According to HSE, K₂SiSe₃ [C2/m] has a computed smallest direct gap of 2.91 eV.

According to our DFT code (r²SCAN), Bi-exposed Si(001) with incorporated C at Δμ_Bi = −0.89 eV has a surface formation energy of 1.40 J m⁻², an averaged surface stress of 0.0792 N/m, a distance to the nearest phase boundary of 0.088 eV and an energy change on segregation of -0.335 eV.

At the r²SCAN level, Sn₂ScBa₂ [Cmmm] shows a cell volume per atom of 36.6 Å³/atom.

According to r²SCAN, HgCaO₂ [R3̄m] has a formation enthalpy of -1.92 eV atom⁻¹.

At the r²SCAN+rVV10 level, PdScSb [P4/nmm] shows a crystal density of 7.57 g/cm³, an energy of cohesion of 4.83 eV atom⁻¹ and an electronic density of states at the Fermi level N(EF) of 0.158 per eV per atom.

At the DD-r²SCANH with spin-orbit coupling level, ilmenite-type CdGeO₃ shows a DD-r2SCANH minimum direct gap minus fundamental gap of 0.16 eV.

At the r²SCAN level, AgCa₂Si₂ [Cmcm] shows a crystal density of 3.55 g/cm³, an energy of cohesion of 3.76 eV atom⁻¹ and an electronic density of states at the Fermi level N(EF) of 0.297 per eV per atom.

At the GGA-PBE level, Cu Σ5(210) with B and Ta shows an EGB of -0.850 J m⁻², a W_sep of 3.05 J m⁻², a segregation energy of the most weakly bound segregant of -1.92 eV and a grain-boundary expansion eGB of 0.942 Å.

According to HSE06+D3, α-ZrNCl has a computed electronic band gap of 2.94 eV. In experiments on ZrNCl (R-3m), the band gap is 2.5 eV.

According to r²SCAN, LiTiO₅P [Pnnm] has a formation enthalpy of -2.73 eV atom⁻¹.

At the r²SCAN+rVV10 level, SnNa₂Cl₆ [P3̄1m] shows a formation enthalpy of -1.61 eV atom⁻¹.

According to GGA-PBE, Sr₄RbGe₅ [Cmcm] has a computed electronic band gap of 0.00 eV.

According to an independent-particle absorption spectrum (r²SCAN+rVV10, shifted to HSE06's gap), CuBa₂O₂I [Pmmn] (gap: HSE06, wavelength: 589, thickness: 500) has an Abbe no. of 22.4.

At the r²SCAN level, Bi₂Pb₇Te₁₀ [R3̄m] shows a formation enthalpy of -0.41 eV atom⁻¹.

At the r²SCAN level, PbPd₂Li [Fm3̄m] shows a formation enthalpy of -0.43 eV atom⁻¹.

At the r²SCAN level, Zr₂PTe₂ [P3̄m1] shows a crystal density of 5.89 g/cm³, an energy relative to competing phases of -16 meV atom⁻¹, an energy of cohesion of 5.14 eV atom⁻¹ and an electronic density of states at the Fermi level N(EF) of 0.32 per eV per atom.

According to GGA-PBE, a (001) slab of AlKSi [P4/nmm] has a surface energy per unit area of 0.08 J m⁻².

At the r²SCAN level, MgBaKF₅ [P4/nmm] shows a crystal density of 4.15 g/cm³, an energy relative to competing phases of 29 meV atom⁻¹ and an energy of cohesion of 4.90 eV atom⁻¹.

According to VASP (PBE+U), the Ba–O complex in 10-nm-thick Ga₁₈In₁₈N₃₆ has an energy of the defect level above the VB edge of 0.6068 eV and an e⁻ capture barrier of 0.234 eV.

At the PBE phonon scattering with HSE06-matched bands in an energy-diffusion equation level, 1.4 µm of Ga2AsP, doped to 1e15 cm⁻³ shows an electron drift speed at breakdown of 0.607 10⁷ cm/s.

At the VASP (LDA) level, 60 nm of Si with 2.6×10²⁰ cm⁻³ P on 1×10¹⁷ cm⁻³ B, after 0.08 s at 1150 °C shows a distance the dopant is driven in of 13.3 nm, a sheet resistance of 93.4 Ω/sq, a profile abruptness at Xj of 1.31 nm/decade and an electrically active surface concentration of 24.2 10¹⁹ cm⁻³.

According to GGA-PBE, Au₂BaCs [Pmmn] has a crystal density of 7.17 g/cm³, an energy relative to competing phases of 31 meV atom⁻¹, an energy of cohesion of 2.71 eV atom⁻¹ and an electronic density of states at the Fermi level N(EF) of 0.46 per eV per atom.

According to r²SCAN+rVV10, RuTh [Pm3̄m] has a maximum local magnetic moment of 0.42 μ_B, a magnetization of 0.00 T, an absolute value of the spin polarization at EF of 0.0 % and a ferromagnetic stabilization energy relative to the lowest competing magnetic order of -12 meV per magnetic atom.

According to r²SCAN, the (010) surface of LaRuGe [Cmcm] has a work function of 2.20 eV.

At the DFT code (r²SCAN) level, a crystal of BP grown at anion share 0.35 and a temperature of 1100 °C, with beryllium doping of 10^18.95 per cm³ shows a log₁₀(p/cm⁻³) of 18.77, an acceptor level above the valence band maximum of 0.0727 eV, a decimal logarithm of the solubility in atoms per cubic centimetre of 19.35 and a chemical-potential supersaturation of -0.205 eV.

At the r²SCAN level, AlCuTe₂ [P4̄m2] shows a cell volume per atom of 27.4 Å³/atom.

According to r²SCAN, Rh₂CsP₂ [I4/mmm] has a cell volume per atom of 22.3 Å³/atom.

At the r²SCAN level, Ho2NiPdSb2 [P-4m2] (no spin) shows a crystal density of 9.47 g/cm³ and an electronic density of states at the Fermi level N(EF) of 0.205 per eV per atom.

According to PBE bands corrected to HSE06 with PBE electron-phonon scattering, in an energy-diffusion equation, a 2H-Al₂GaInN₄ drift region with a thickness of 8 µm and a doping level of 2 × 10¹⁵ cm⁻³ has a field at which the electron ionization coefficient α equals 10⁴ cm⁻¹ of 3.96 MV/cm.

According to our DFT code (PBEsol), SiO2: α-quartz with 1 N added and 2 O removed, in charge state +1, structure b4b0fb has an E_rel (start = 0) of -1.37 eV.

According to r²SCAN, a (0001) slab of Cu₄KGe₂ [R3̄m] has a work function of 1.57 eV.

According to r²SCAN+rVV10, PaCsO₃ [Cmmm] has a crystal density of 7.45 g/cm³ and an energy of cohesion of 6.57 eV atom⁻¹.